hybrid DFT (HSE06) gives Ca3Ag7Zn2 (R-3m, rhombohedral) a calculated energy band gap of 0.0 eV.
hybrid DFT (HSE06) gives a (110) slab of Hf4CN (I4_1md, tetragonal) (8.0 Å slab) a calculated energy band gap of 0.0 eV.
DFT (r2SCAN) predicts that a (10-10) slab of Li3CeBi2 (P-3m1, trigonal) (12.1 Å slab) has a calculated energy band gap of 0.3 eV.
hybrid DFT (HSE06) gives BaTiSn2O6 (P4mm, tetragonal) a calculated energy band gap of 2.5 eV.
DFT (PBEsol) gives a (010) slab of Rb2ZrCl4Br2 (C2/m, monoclinic) (3.6 Å slab) a calculated energy band gap of 3.4 eV. When bulk Rb2ZrCl4Br2 (alloy, Fm-3m) is measured, the optical gap is 3.78 eV (optical band gap).
GAM gives a (11-20) slab of CdS (R3m, rhombohedral) (8.2 Å slab) a calculated energy band gap of 2.1 eV. In experiments on bulk CdS (phase not stated), the band gap is 2.4 eV (bulk crystal).
HSE12 gives WCr (Pm-3m, cubic) a calculated energy band gap of 0.0 eV.
rev-vdW-DF2 predicts that a sheet of HfZr3S8 (R-3m) (2 layers) has a calculated energy band gap of 1.0 eV.
DFT (PBEsol) gives Ni2AuCu8 (C2/m, monoclinic) a calculated energy band gap of 0.0 eV.
PBE0 predicts that Pb3Ti2SnO9 (Cm, monoclinic) has a calculated energy band gap of 4.4 eV.
DFT (PBEsol) gives RhNiAl2 (Fm-3m, cubic) a calculated energy band gap of 0.0 eV.
hybrid DFT (HSE06) predicts that ZrNbCAs (P-3m1, trigonal) has a calculated energy band gap of 0.0 eV.
hybrid DFT (HSE06) predicts that MgPd3Cu2 (P-3m1, trigonal) has a calculated energy band gap of 0.0 eV.
hybrid DFT (HSE06) gives a (110) slab of PbSn2SSe2 (I4/mmm, tetragonal) (11.8 Å slab) a calculated energy band gap of 0.9 eV.
DFT (PBEsol) predicts that a (010) slab of LuWO4 (P2/c, monoclinic) (16.4 Å slab) has a calculated energy band gap of 0.0 eV.
DFT (r2SCAN) gives a (010) slab of YHOSe (P2_1/m, monoclinic) (11.8 Å slab) a calculated energy band gap of 2.8 eV.